Simulation summary

monoclinic AsBi$_3$S$_3$ [P2$_1$/m]
functional: HSE06 hybrid DFT
theoretical direct gap E$_g$^dir: 0.70 eV
theoretical E$_{gap}$ with SO coupling: 0.00 eV

orthorhombic AgO$_7$SbSe$_2$ [Cmcm]
functional: HSE06 hybrid DFT
theoretical direct gap E$_g$^dir: 3.27 eV
theoretical E$_{gap}$ with SO coupling: 3.24 eV
theoretical direct gap E$_g$,dir with spin-orbit coupling included: 3.24 eV

monoclinic LaSe$_6$Tl$_3$Y$_2$ [C2/m]
functional: HSE06 hybrid DFT
theoretical direct gap E$_g$^dir: 2.26 eV
theoretical E$_{gap}$ with SO coupling: 1.82 eV
theoretical direct gap E$_g$,dir with spin-orbit coupling included: 2.09 eV

monoclinic C$_2$GdO$_6$Tl [C2/c]
functional: HSE06 hybrid DFT
theoretical direct gap E$_g$^dir: 5.99 eV
theoretical E$_{gap}$ with SO coupling: 5.58 eV

KSr2RuO5 [Immm]
functional: HSE06 hybrid DFT
theoretical direct gap E$_g$^dir: 2.83 eV

YAB (YAl3(BO3)4) [R32]
functional: HSE06 hybrid DFT
theoretical direct gap E$_g$^dir: 7.42 eV
theoretical E$_{gap}$ with SO coupling: 7.36 eV
measured: optical gap 7.29 eV (vacuum-ultraviolet transmission cutoff), optical gap 7.5 eV (ultraviolet transmission cutoff)

monoclinic CuS$_2$Y [P2$_1$/c]
functional: HSE06 hybrid DFT
theoretical direct gap E$_g$^dir: 2.25 eV
theoretical E$_{gap}$ with SO coupling: 2.25 eV

triclinic Cl$_2$PdS$_4$Se$_2$ [P-1]
functional: HSE06 hybrid DFT
theoretical direct gap E$_g$^dir: 2.30 eV
theoretical E$_{gap}$ with SO coupling: 2.30 eV

monoclinic BCdF$_6$Na [C2]
functional: r2SCAN meta-GGA
theoretical direct gap E$_g$^dir: 5.63 eV

cubic C$_6$Cs$_2$LiMnN$_6$ [Fm-3m]
functional: HSE06 hybrid DFT
theoretical direct gap E$_g$^dir: 2.55 eV

Na4WO5 [P-1]
functional: r2SCAN meta-GGA
theoretical direct gap E$_g$^dir: 3.94 eV
theoretical E$_{gap}$ with SO coupling: 3.86 eV

tetragonal Rb$_4$Se$_4$V [P4$_2$/nmc]
functional: HSE06 hybrid DFT
theoretical direct gap E$_g$^dir: 1.91 eV

orthorhombic F$_3$KO$_3$Rb$_2$W [Fmm2]
functional: r2SCAN meta-GGA
theoretical direct gap E$_g$^dir: 3.76 eV
theoretical E$_{gap}$ with SO coupling: 3.64 eV

triclinic C$_{10}$H$_{17}$Cl$_5$ORuS$_2$ [P-1]
functional: r2SCAN+rVV10
theoretical direct gap E$_g$^dir: 2.88 eV

monoclinic ClF$_2$RbTl$_2$ [P2$_1$/m]
functional: HSE06 hybrid DFT
theoretical direct gap E$_g$^dir: 4.17 eV
theoretical E$_{gap}$ with SO coupling: 3.64 eV
theoretical direct gap E$_g$,dir with spin-orbit coupling included: 3.93 eV

BaZnCm2O5 [I4/mcm]
functional: HSE06 hybrid DFT
theoretical direct gap E$_g$^dir: 4.67 eV
theoretical E$_{gap}$ with SO coupling: 4.16 eV

monoclinic CeCs$_3$Sb$_2$Te$_6$ [C2/m]
functional: HSE06 hybrid DFT
theoretical direct gap E$_g$^dir: 2.04 eV

monoclinic caesium tetrafluorobromate [C2/c]
functional: HSE06 hybrid DFT
theoretical direct gap E$_g$^dir: 5.42 eV
theoretical E$_{gap}$ with SO coupling: 5.34 eV

triclinic H$_{24}$Li$_2$N$_8$Te$_2$ [P-1]
functional: HSE06 hybrid DFT
theoretical direct gap E$_g$^dir: 2.49 eV
theoretical E$_{gap}$ with SO coupling: 2.20 eV
theoretical direct gap E$_g$,dir with spin-orbit coupling included: 2.27 eV

monoclinic K$_2$LaTe$_4$Y [P2/m]
functional: HSE06 hybrid DFT
theoretical direct gap E$_g$^dir: 2.06 eV
theoretical E$_{gap}$ with SO coupling: 1.75 eV
theoretical direct gap E$_g$,dir with spin-orbit coupling included: 1.76 eV

orthorhombic CuO$_7$PbTe$_2$ [Pbcm]
functional: r2SCAN meta-GGA
theoretical direct gap E$_g$^dir: 1.71 eV
theoretical E$_{gap}$ with SO coupling: 1.58 eV

orthorhombic F$_7$RhZn [Imma]
functional: HSE06 hybrid DFT
theoretical direct gap E$_g$^dir: 2.13 eV

orthorhombic C$_{10}$H$_8$N$_6$Se$_2$Zn [Cmce]
functional: HSE06 hybrid DFT
theoretical direct gap E$_g$^dir: 3.10 eV
theoretical E$_{gap}$ with SO coupling: 2.97 eV

monoclinic K$_4$O$_4$Rh [C2/m]
functional: HSE06 hybrid DFT
theoretical direct gap E$_g$^dir: 2.58 eV